Simulation summary

Compound & Symmetry & Method & Remark & Result & measured \\
\hline
Ni4InAl3 & P4/mmm & HSE06 & doubtful: it includes the strain energy of another functional's geometry & formation energy from the elements -0.59 eV atom⁻¹ & - \\
SrMgAu2Al2 & P-3m1 & r2SCAN & - & density of states N(E) averaged over approximately EF ± 0.2 eV 0.308 states/eV per atom & - \\
NaGaPbO₄ & I4̄, No. 82 & LDA & doubtful: it relaxed to a cell whose proportions differ from the given one's by over 8% & shear modulus (VRH average) 8.86 GPa; Hill Young's modulus EH 24.58 GPa; second-order elastic constant C11 89.06 GPa; second-order elastic constant C12 34.47 GPa; second-order elastic constant C13 27.54 GPa; second-order elastic constant C33 30.03 GPa & - \\
TaWTi₂C₄ & R3m, No. 160 & r2SCAN+SOC & - & V/N 10.4 Å³ per atom & - \\
LaAu₂Si₂ & I4/mmm, No. 139 & TM & - & V/N 19.0 Å³ per atom & volume = 19.15 Å³/atom (diffraction) \\
InGaN₂ & P4̄m2, No. 115 & PBE0 & - & calculated VBM–CBM gap 2.02 eV & In0.5Ga0.5N (alloy, wurtzite, P63mc): band gap = 1.75 eV (film, 295 K, optical absorption) \\
YLiSe2 & P-3m1 & PBEsol & - & directionally averaged hole effective mass (harmonic mean) 0.403 m₀; shear modulus (VRH average) 27.63 GPa; Hill Young's modulus EH 68.02 GPa; second-order elastic constant C11 99.26 GPa; second-order elastic constant C12 30.14 GPa & - \\
EuMg6In2 & P4/mmm & HSE06 & - & shear modulus (VRH average) 19.45 GPa; Hill Young's modulus EH 49.59 GPa; second-order elastic constant C11 61.44 GPa; second-order elastic constant C12 15.00 GPa; second-order elastic constant C13 32.39 GPa; second-order elastic constant C33 48.62 GPa & - \\
TiV₂S₄Se₂ & P3̄m1, No. 164 & rVV10+SOC & - & density of states N(E) averaged over approximately EF ± 0.2 eV 0.420 states/eV per atom; highest spin magnetic moment among all atomic sites 0.934 μ_B; largest magnitude of the atomic orbital moment μL 0.009 μ_B & - \\
SrAgIBr₅ & P1, No. 1 & LDA & - & V/N 31.2 Å³ per atom & - \\
CsRbH₄As₂ & Pm, No. 6 & r2SCAN+rVV10 & - & formation energy from the elements -0.31 eV atom⁻¹ & - \\
NaSnI₃ & Cmc2₁, No. 36 & r2SCAN+rVV10 & - & calculated density 4.477 g/cm^3; average nearest-neighbor distance 3.070 Å; unit-cell edge length a 4.495 Å; b 22.24 Å; c-axis length 7.752 Å; average first-shell bond length around the I site 3.215 Å & - \\
Hf2RuPd & Fm-3m & PET-OMAD-S (machine-learned potential) & - & V/N 17.2 Å³ per atom & - \\
ZnO (zinc(II) oxide) & P6₃mc, No. 186 & PBEsol & - & calculated VBM–CBM gap 0.65 eV & ZnO (phase not stated): band gap = 3.37 eV (direct, bulk, approximate) \\
TiAs₂O₆F₂ & P3̄m1, No. 164 & SevenNet-0+D3(BJ) (machine-learned potential) & - & minimum optical phonon frequency ω_min at the Γ point (imaginary modes negative) -104.0 cm^-1 & - \\
1T-VTe2 & P-3m1 & HSE06+D3(BJ) & - & calculated VBM–CBM gap 0.00 eV & - \\
YS₂ (yttrium disulfide) & C2/m, No. 12 & HSE06 & - & calculated VBM–CBM gap 2.89 eV & - \\
W₅Pb & Cmmm, No. 65 & MACE-MPA-0 (machine-learned potential) & - & V/N 17.2 Å³ per atom & - \\
ZrWSe₂Te₂ & P3m1, No. 156 & vdW-DF2 & - & formation energy from the elements -0.51 eV atom⁻¹ & - \\
α-calcium fluoride & - & DD-RSH-CAM & - & calculated VBM–CBM gap 13.56 eV & band gap = 12.6 eV \\
Lu₂CN₂O₂ & P6₃/mmc, No. 194 & PET-MAD-S 1.6 (machine-learned potential) & - & second-order elastic constant C11 186.0 GPa; second-order elastic constant C12 88.15 GPa; second-order elastic constant C13 81.64 GPa; second-order elastic constant C33 234.5 GPa; second-order elastic constant C44 -4.38 GPa & - \\
GaAl₂AsSb₂ & P3m1, No. 156 & PET-OMat-S (machine-learned potential) & - & V/N 28.0 Å³ per atom & - \\
VWTi₂Si₄ & Pmm2, No. 25 & HISS & - & calculated VBM–CBM gap 0.00 eV & - \\
Mo2TaW2N5 & P3m1 & MACE-MPA-0 (machine-learned potential) & - & second-order elastic constant C44 153.8 GPa; isotropic Poisson ratio (VRH) 0.316; longitudinal wave speed cL in a polycrystal 6.983 km/s; isotropic aggregate VS 3.623 km/s; Debye temperature derived from elastic moduli 558.0 K & - \\